Calculated properties

rev-vdW-DF2 predicts that PbSb2Te4 (R-3m) (+1.5% biaxial strain parallel to (0001)) has a volume of 34 Å^3/atom.
PBE gives PdNiSi2 (Pmc2_1) a volume of 14 Å^3/atom.
In the lab, TiO2 (P42/mnm) shows a volume of 10.39 Å³/atom (diffraction). PBEsol predicts that TiO2 (P6_422) has a volume of 20 Å^3/atom.
rigid-ion Morse (force field) gives MgNiFe4O8 (R3m) a volume of 10 Å^3/atom.
CHGNet 0.3.0 (machine-learned potential) gives SnSiO4 (Cmmm) a volume of 10 Å^3/atom.
Experiment gives MgS (Fm-3m) a volume of 17.61 Å³/atom (diffraction). PBEsol gives MgS (R3m) a volume of 23 Å^3/atom.
Experiment gives NiAl (Pm-3m) at ambient pressure a volume of 11.96 Å³/atom (diffraction). r2SCAN predicts that B2 NiAl (pressure: 12 GPa) has a volume of 11 Å^3/atom.
When unstrained C (Fd-3m) is measured, the volume is 5.67 Å³/atom (303 K, diffraction). AIREBO (force field) gives diamond (C) (-1% biaxial strain parallel to (001)) a volume of 6 Å^3/atom.
LDA predicts that PbHgSSe (R3m) (pressure: 2 GPa) has a volume of 23 Å^3/atom.
PBE+D3(BJ) gives Ga2TeSe (R3m) (+2% biaxial strain in the (0001) plane) a volume of 28 Å^3/atom.
PET-OMat-S (machine-learned potential) predicts that NiSnV2O8 (C2/m) has a volume of 13 Å^3/atom.
PBEsol gives ordered Ba0.5Sr0.5ZrO3 (P4/mmm) (+3% biaxial strain parallel to (001)) a volume of 15 Å^3/atom.
LDA predicts that GePbCSn (P3m1) has a volume of 22 Å^3/atom.
PET-OMAD-S (machine-learned potential) predicts that Ti2NbVN4 (Pmmm) (-2% biaxial strain parallel to (001)) has a volume of 9 Å^3/atom.
GFN1-xTB (tight binding) predicts that ordered Ge0.25Si0.75 (P3m1) has a volume of 23 Å^3/atom.
GFN1-xTB (tight binding) gives InGa2As3 (Imm2) (pressure: 2 GPa) a volume of 24 Å^3/atom.
PET-MAD-S 1.6 (machine-learned potential) gives GaAlSb2 (R3m) (+1% biaxial strain in the (0001) plane) a volume of 30 Å^3/atom.
LDA gives Pt2NiCd (C2/m) (+0.5% biaxial strain parallel to (010)) a volume of 15 Å^3/atom.
MACE-MPA-0 (machine-learned potential) predicts that ZrSe2 (Pca21) has a volume of 23 Å^3/atom.
When unstrained Cu2SnS3 (Cc) is measured, the volume is 20.06 Å³/atom (293 K, diffraction). LDA predicts that monoclinic Cu2SnS3 (-2% biaxial strain parallel to (001)) has a volume of 19 Å^3/atom.
Experimentally, SrFe2As2 (I4/mmm) has a volume of 19.04 Å³/atom (diffraction). PBEsol predicts that SrFe2As2 (I4/mmm) (remark: doubtful) has a volume of 18 Å^3/atom.
PBE gives TiTaAl6 (P4/mmm) (-0.5% biaxial strain in the (001) plane) a volume of 16 Å^3/atom.
LDA predicts that Co3NiGe4 (R3) has a volume of 12 Å^3/atom.
PBEsol predicts that Sb4Ga3P5As2 (R3m) has a volume of 26 Å^3/atom.
PET-MAD-S 1.6+D3(BJ) (machine-learned potential) gives ordered RuGe0.25Si0.75 (R3) (+3.6% biaxial strain parallel to (11-20)) a volume of 14 Å^3/atom.
Measurements on unstrained CdSb (Pbca) find a volume of 28.46 Å³/atom (diffraction). PET-OMAD-S (machine-learned potential) predicts that CdSb (Pbca) (+1% biaxial strain parallel to (001)) has a volume of 29 Å^3/atom.
revPBE+D3(BJ) gives GaB6As5Sb2 (R3m) a volume of 16 Å^3/atom.
GFN1-xTB (tight binding) gives ordered Sn0.5Ge0.5Si2N4 (Pm) (-3% uniaxial strain parallel to [001]) a volume of 12 Å^3/atom.
PBE gives ordered K2Se0.25S0.75 (Pm-3m) a volume of 36 Å^3/atom.
PET-MAD-S 1.6 (machine-learned potential) gives MoC (P3m1) a volume of 12 Å^3/atom.
Experimentally, Ag2O (Pn-3m) has a volume of 17.50 Å³/atom (diffraction). CHGNet 0.3.0 (machine-learned potential) predicts that cubic Ag2O has a volume of 19 Å^3/atom.
EAM (force field) gives Ni2Al5 (I4/mmm) (+2.4% uniaxial strain along [110]) a volume of 14 Å^3/atom.